r2SCAN with independent particles and HSE06's gap predicts that X2-Y2SiO5 (with r2SCAN cell and atomic positions) has an electronic contribution to the dielectric constant of 3.15. When it is measured, the electronic permittivity is 3.16 (greatest principal value, infrared generalized ellipsometry).
LDA predicts that Sr(NO3)2 (Pa-3) has an electronic contribution to the dielectric constant of 2.74. Experiment gives it an electronic permittivity of 2.46.
LDA predicts that rock-salt KCl (Fm-3m) has an electronic contribution to the dielectric constant of 2.51. Measurements on it find an electronic permittivity of 2.13 (NaCl type).
r2SCAN0 gives brucite Mg(OH)2 (P-3m1) an electronic contribution to the dielectric constant of 2.38. In the lab, it shows an electronic permittivity of 2.5 (brucite, single crystal, along c, square of measured refractive index).
PBEsol predicts that rock-salt KI (geometry from r2SCAN plus rVV10 nonlocal correlation) (remark: on the structure from r²SCAN+rVV10) has an electronic contribution to the dielectric constant of 2.95. In experiments on it, the electronic permittivity is 2.69 (NaCl structure, square of refractive index).
PBEsol predicts that rock-salt MgO (with r2SCAN cell and atomic positions) (remark: on the structure from r²SCAN) has an electronic contribution to the dielectric constant of 3.24. In experiments on it, the electronic permittivity is 2.95 (NaCl type, infrared reflectivity oscillator fit).
r2SCAN+D3 predicts that chalcopyrite ZnSiP2 has an electronic contribution to the dielectric constant of 9.48. In the lab, ZnSiP2 (I-42d) shows an electronic permittivity of 9.68 (along c, 300 K, infrared reflectivity).
r2SCAN with independent particles and G0W0's gap gives scheelite-type CaWO4 (with r2SCAN cell and atomic positions) an electronic contribution to the dielectric constant of 3.69. In experiments on it, the electronic permittivity is 3.4 (in the basal plane).
r2SCAN predicts that CaTe2O5 (P21/c) has an electronic contribution to the dielectric constant of 3.55.
PBE0 gives rutile SnO2 an electronic contribution to the dielectric constant of 3.87. In the lab, SnO2 (P42/mnm) shows an electronic permittivity of 4.1 (approximate value).
RPBE gives Bi4O3(BO3)2 (P21/c) (remark: it relaxed far from the starting structure) an electronic contribution to the dielectric constant of 4.85.
LDA gives MgAl2O4 spinel (Fd-3m) an electronic contribution to the dielectric constant of 3.08. Measurements on it find an electronic permittivity of 2.95 (square of refractive index, labelled sodium D line).